Simulation summary

| crystal | symmetry | system | functional | remark | result | experiment |
|---|---|---|---|---|---|---|
| orthorhombic Ga2 Ge1 Mg1 N4 | Pmn2<sub>1</sub>, No. 31 | - | HSE06 | - | calculated least direct gap 3.63 eV; calculated band gap with spin-orbit coupling 3.63 eV | - |
| cubic Ga5 La3 O12 | Ia-3d, No. 230 | S<sub>i</sub> | r2SCAN, against HSE06's band edges | - | defect's donor level, below the conduction-band bottom 2.43 eV; defect's acceptor level, above the valence-band top 3.58 eV; defect's deepest level, from the nearer band edge 2.34 eV | - |
| chalcopyrite CuGaTe<sub>2</sub> | I-42d, No. 122 | - | PBEsol | - | magnetic moment 0.00 μB/atom | - |
| tetragonal Al3 Ru4 Ti1(116) | I4/mmm, No. 139 | - | RPBE | - | work function 4.29 eV | - |
| tetragonal I2 O1 Rb4 | I4/mmm, No. 139 | - | TDDFT on the F centre (PBE0, in an embedded cluster) | - | mean energy of the F centre's absorption band by TDDFT 1.89 eV; photon energy of the lowest part of the F centre's band by TDDFT 1.824 eV; splitting of the F centre's band by TDDFT 0.20 eV | - |
| monoclinic Ni2 Te3 V1 | P2<sub>1</sub>/m, No. 11 | - | r2SCAN+rVV10 | - | formation energy -0.34 eV/atom | - |
| Sr2HfO4 | P42/ncm | neutral Hf vacancy | r2SCAN | - | change of the net moment by a vacancy 0.00 μB | - |
| monoclinic F2 O2 Sr2 | C2/m, No. 12 | - | r2SCAN+rVV10 | - | magnetic moment 0.00 μB/atom | - |
| hexagonal close-packed Ti | - | dilute limit of Hf doping | r2SCAN | - | heat of solution of Hf on Ti's site 0.16 eV; heat of solution of Hf on Ti's site at saturation 0.21 eV; change of volume by one atom of Hf on Ti's site 5.2 Å³; binding energy of Hf on Ti's site with a vacancy 0.09 eV | - |
| Y17Bi6InO36 | P1 | - | r2SCANh | - | volume 15.4 Å³/atom | - |
| monoclinic Dy2O3 | C2/m | interstitial Li | r2SCAN | 4f moments left out | volume that one added Li atom takes up 3.9 Å³; change of the cell's net moment with one Li atom added 0.00 μB | - |
| monoclinic Mo1 N3 Y1 | C2/c, No. 15 | As<sub>Mo</sub> | r2SCAN, against HSE06's band edges | - | defect's donor level, below the conduction-band bottom 1.64 eV; defect's acceptor level, above the valence-band top 1.34 eV; defect's deepest level, from the nearer band edge 1.34 eV | - |
| tetragonal Ag2 Be1 Si1 Te4 | I-4, No. 82 | - | r2SCAN | - | density 5.64 g/cm³; energy above competing phases -1 meV/atom; cohesive energy 3.11 eV/atom | - |
| orthorhombic Br1 Sc1 Te1 | Pmmn, No. 59 | H<sub>i</sub> | the study of a defect (r2SCAN+rVV10, against HSE06's band edges) | - | defect's formation energy in mid-gap, under the growth that favours it 1.71 eV | - |
| orthorhombic F2 N1 P1 | Cmc2<sub>1</sub>, No. 36 | Fe<sub>P</sub> | the study of a defect (r2SCAN+rVV10, along one configuration coordinate) | - | width of the defect's emission band at half its height, at 300 K 0.72 eV; defect's Huang-Rhys factor 7.3 | - |
| EuGe2-type SrGe<sub>2</sub> | - | - | r2SCAN+rVV10 | - | volume 25.0 Å³/atom | volume 25.11 Å³/atom (diffraction) |